Calculated properties

- cobalt monosilicide [Pnma]: r²SCAN+SOC density of states within about 0.2 eV of the Fermi energy 0.478 states/eV per atom
- SrCu₄Sb₂ [R-3m]: PET-OMat-S (machine-learned potential) lowest ω_opt(Γ) (< 0 if imaginary) 28.26 cm-1
- HZnOF [Pnma]: HSE06 hybrid DFT volume per atom 9.6 Å3/atom [measured: volume = 9.38 Å³/atom (diffraction)]
- Sr₂HfO₄ [Pbam], (001)-plane biaxial strain: -1.5%: vdW-DF-cx calculated minimum direct band gap 3.458 eV